Computed values

HSE06 predicts that trigonal NiPSe [P3m1, No. 156] (on the lattice of NiPTe) has a computed electronic band gap of 0.00 eV.

PBEsol predicts that hexagonal V4ZnAlC2 [P-6m2, No. 187] (on the lattice of V4AuAlC2) has an electrical resistivity at 300 K of 43.0 μΩ-cm.

PBEsol predicts that monoclinic YInSc2Ga2N6 [Cm, No. 8] has a B_0 of 133 GPa.

r2SCAN predicts that CdSn4Te5 [I4] has an enthalpy of formation of -0.29 eV atom⁻¹.

PBEsol predicts that tetragonal MgLa2Y [P4mm, No. 99] (+0.8% biaxial strain in the (001) plane) has a lowest optical phonon frequency at Γ (imaginary shown as negative) of 65.65 cm-1.

HSE06 predicts that CaMnSn [P4/nmm] (remark: not the ground state; without LO-TO splitting) has a maximum zone-center phonon frequency (no LO-TO splitting) of 199 cm-1.

optB88-vdW gives trigonal LaScPt2Ga2 [P-3m1, No. 164] a near-Fermi-level density of states (DOS, window half-width ≈ 0.2 eV) of 0.621 states/eV per atom.

PBEsol predicts that monoclinic NaZn2AlSe3S [Cm, No. 8] has a static k value of 8.9.

PBEsol predicts that GeCu2O4 [Fddd] (+2% biaxial strain in the (110) plane, other dimensions held) (remark: doubtful: it relaxed to a cell whose proportions differ from the given one's by over 8%) has a max. atomic spin moment m_s of 0.544 μB, an elastic strain energy of 6.182 meV atom⁻¹ and a direction-averaged in-plane stress σ_ip (positive for tension) of 4.396 GPa. As measured, unstrained GeCu2O4 (I41/amd) has an ordered moment of 0.89 μB (for Cu, 2 K, neutron powder diffraction).

PET-OMat-S (machine-learned potential) gives orthorhombic Ga5AlP4Sb2 [Pmm2, No. 25] an enthalpy of formation of -0.30 eV atom⁻¹.

HSE06 gives tetragonal La2Co4ZnGe3 [P-4m2, No. 115] a computed electronic band gap of 0.00 eV.

PBEsol gives AlN [F-43m] (-3% biaxial strain in the (001) plane) (remark: without LO-TO splitting) a maximum zone-center phonon frequency (no LO-TO splitting) of 699 cm-1. In experiments on AlN (F-43m), the highest zone-centre phonon is 646 cm⁻¹ (film, infrared spectroscopic ellipsometry).